Crystal, Space group, System, Method, Remark, Result, measured
orthorhombic Na₂IrO₄, No. 55, -, r2SCAN, the magnetic order is undecided, magnetic moment 0.14 μB per atom, -
TiMnRh2, Fm-3m, -, r2SCAN, -, magnetic moment 1.23 μB per atom, -
KSrTaO4, P3m1, -, HSE06, -, theoretical bandgap 5.33 eV, -
rhombohedral Gd₂Mg₃Au₅, No. 166, -, r²SCAN+rVV10, -, largest local moment 7.10 Bohr magnetons; μ_0M_s 0.00 T; magnitude of the spin polarisation of the Fermi-level density of states 0.0 %; E(lowest non-FM order) − E(FM) -4 meV per magnetic atom, -
orthorhombic Na₂NiGaF₇, No. 74, -, r²SCAN+U, -, theoretical bandgap 4.90 eV, -
tetragonal PbMn₁₉O₂₀, No. 82, -, r²SCAN+U, -, enthalpy of formation -1.91 eV atom⁻¹, -
monoclinic GdMg₈Ag, No. 11, -, r2SCAN, -, density ρ 3.34 g/cm^3; E_hull (compound itself excluded from the hull) 60 meV per atom; atomisation energy per atom 2.09 eV atom⁻¹; total DOS at the Fermi energy 0.40 per eV per atom, -
hexagonal KRuO₃, No. 194, -, r2SCAN, -, largest local moment 1.17 Bohr magnetons; μ_0M_s 0.00 T; E(lowest non-FM order) − E(FM) -199 meV per magnetic atom, -
KMnBr4, P-1, -, r2SCAN, -, magnetic moment 0.67 μB per atom, -
monoclinic LiMnRuBr₆, No. 5, -, r²SCAN+U+rVV10, -, enthalpy of formation -0.98 eV atom⁻¹, -
rhombohedral KCo₂(PO₄)₂, No. 148, -, r2SCAN, -, magnetic moment 0.00 μB per atom, -
monoclinic Na₃LaSb₂, No. 11, -, r²SCAN with spin-orbit coupling, -, "valence-band-edge spin splitting calculated with r²SCAN 0.000 meV; valence-band-edge Rashba constant calculated with r²SCAN 0.00 eV Å; CBM spin splitting (r2SCAN) 0.000 meV; α_R (CBM, r2SCAN) 0.00 eV Å; valence-band-edge valley splitting calculated with r²SCAN 0.000 meV", -
orthorhombic La₂IrSi, No. 31, -, r2SCAN, -, theoretical bandgap 0.00 eV, -
orthorhombic Sc₃SiC₄, No. 71, -, r2SCAN, -, density ρ 3.94 g/cm^3; E_hull (compound itself excluded from the hull) 83 meV per atom; atomisation energy per atom 6.37 eV atom⁻¹; total DOS at the Fermi energy 0.25 per eV per atom, -
Rh2F13, P-1, -, r2SCAN, -, density ρ 3.53 g/cm^3; E_hull (compound itself excluded from the hull) 55 meV per atom; atomisation energy per atom 2.76 eV atom⁻¹, -
orthorhombic BaNi₅Ga₃, No. 63, -, r2SCAN, -, magnetic moment 0.00 μB per atom, -
tetragonal KNi₂Se₂, No. 139, compare: mixture, PBE, -, volume per atom (PBE) 20.70 Å³/atom; ΔE_f (PBE) -0.515 eV atom⁻¹; PBE maximum on-site magnetic moment 0.77 Bohr magnetons, "volume = 20.49 Å³/atom (300 K, diffraction)"
orthorhombic LiMgVF₇, No. 20, -, r²SCAN+U, -, enthalpy of formation -3.29 eV atom⁻¹, -
Li2CdSnS4, Pmn21, -, HSE06, -, theoretical bandgap 3.10 eV, band gap = 3.26 eV (orthorhombic)
monoclinic BiAlCl₆, No. 4, -, r²SCAN+rVV10, -, cell volume per atom 28.4 Å³/atom, BiAlCl6 (P21/c): volume = 29.79 Å³/atom (diffraction)
monoclinic LiNi₂F₆, No. 5, -, r²SCAN+U, -, magnetic moment 0.00 μB per atom, -
hexagonal KBeP, No. 187, -, r2SCAN, -, cell volume per atom 20.8 Å³/atom, -
rhombohedral NaLiB₂O₃F₂, No. 155, -, r2SCAN, -, density ρ 2.81 g/cm^3; E_hull (compound itself excluded from the hull) 114 meV per atom; atomisation energy per atom 5.51 eV atom⁻¹, -
NbC2, P6/mmm, -, PBE, -, cell volume per atom 18.4 Å³/atom, -
TlAg3S2, C2/m, -, PBE, -, enthalpy of formation -0.13 eV atom⁻¹, "TlAg3S2 (phase not stated): formation enthalpy = -118 kJ/mol, or -0.2038 eV/atom (298 K, EMF)"
orthorhombic MnFeO₂(OH)₂, No. 31, -, r2SCAN, -, density ρ 4.22 g/cm^3; E_hull (compound itself excluded from the hull) 18 meV per atom; atomisation energy per atom 4.55 eV atom⁻¹, -
K2NiF4-type Sr₂CoO₄, -, -, r²SCAN+rVV10, -, density ρ 5.61 g/cm^3; E_hull (compound itself excluded from the hull) 5 meV per atom; atomisation energy per atom 5.26 eV atom⁻¹; total DOS at the Fermi energy 0.29 per eV per atom, -
Sr2FeO2(BO3), Ima2, -, r²SCAN+U, -, magnetic moment 0.00 μB per atom, -
monoclinic RbBiP₂O₇, No. 8, -, r2SCAN, -, electronic dielectric permittivity ε_el (r2SCAN meta-GGA) 2.86, -
tetragonal CsMgCuC₄, No. 119, -, r2SCAN, -, density ρ 3.05 g/cm^3; E_hull (compound itself excluded from the hull) 567 meV per atom; atomisation energy per atom 4.77 eV atom⁻¹, -
MnFeAlSn, I-4m2, -, r2SCAN, -, density ρ 6.99 g/cm^3; atomisation energy per atom 3.70 eV atom⁻¹; total DOS at the Fermi energy 0.353 per eV per atom, -
Bi4Te3, P-3m1, -, r²SCAN+rVV10, -, enthalpy of formation -0.17 eV atom⁻¹, -